* monoclinic C2H5OCl [P21]: r²SCAN+D4 density 1.33 g/cm³, energy above competing phases 383 meV/atom
* tetragonal PrFeRu3Si4 [I4/mmm]: DFT-r2SCAN (remark: 4f moments left out; the magnetic order is undecided) net moment 0.0 μB/atom
* monoclinic Li3Mn2BeP3 [Cm]: r²SCAN+rVV10 net moment 0.0 μB/atom
* rhombohedral Zr4P3 [R-3m]: r²SCAN+rVV10 density 5.58 g/cm³, energy above competing phases 151 meV/atom, cohesive energy 6.24 eV/atom, states at Fermi level 0.44 per eV per atom
* cubic Li2CaAg [Fm-3m]: DFT-r2SCAN net moment 0.0 μB/atom
* CoFeF6 [Imma]: r²SCAN+U net moment 0.0 μB/atom
* ZrNbSi [P-62m]: DFT-r2SCAN largest atomic moment 0.11 μB, magnetisation 0.04 T, size of the spin polarisation at Fermi level 17 %
* Cs2Li2Al3Cl13 [P1]: r²SCAN+rVV10 net moment 0.0 μB/atom
* CsCl-type TlF [Pm-3m]: DFT-PBE volume 20 Å³/atom; vs measured: TlF (Pma2): volume = 21.63 Å³/atom (diffraction)
* tetragonal Ti4CoGeSb2 [I4/mcm], no spin: DFT-r2SCAN volume 17 Å³/atom
* Ag3F4 [P21/c]: DFT-r2SCAN volume 15 Å³/atom
* tetragonal CsNaAg4Te3 [P4/mmm]: DFT-PBE volume 29 Å³/atom
* monoclinic TlAu3Se2 [P21/m]: DFT-HSE06 calculated least direct gap 1.50 eV
* monoclinic Ba2MnSiO6 [P21/m]: r²SCAN+U energy of formation -2.9 eV/atom
* NeFe2F6 [Fm-3m]: r²SCAN+U density 3.53 g/cm³, energy above competing phases 17 meV/atom
* Cs2PbF6 [Fm-3m]: r²SCANh volume 22 Å³/atom
* orthorhombic Rb2Ag2GeS4 [Fddd]: r²SCAN+rVV10 density 4.20 g/cm³, energy above competing phases -13 meV/atom, cohesive energy 3.51 eV/atom; vs measured: Rb2Ag2GeS4 (monoclinic): density = 4.159 g/cm³ (calculated from X-ray cell)
* trigonal LiCoPdF6 [P-31c]: DFT-PBE energy of formation -1.8 eV/atom
* tetragonal YFe2Si2 [I4/mmm]: DFT-r2SCAN net moment 1.0 μB/atom
* tetragonal NaLiB2O4 [I-4]: DFT-r2SCAN net moment 0.0 μB/atom
* tetragonal Tl6SI4 [P4/mnc]: r²SCAN+rVV10 density 7.31 g/cm³, energy above competing phases -11 meV/atom, cohesive energy 2.74 eV/atom
* FeThI5Br [P1]: r²SCAN+U+rVV10 density 5.29 g/cm³, energy above competing phases 36 meV/atom
* Ti2SeBr4 [Imm2]: r²SCAN+U+rVV10 largest atomic moment 0.89 μB, magnetisation 0.00 T, lead of parallel spins over the best other order -14 meV per magnetic atom
* orthorhombic Fe5Se6 [Pmm2]: DFT-r2SCAN energy of formation -0.4 eV/atom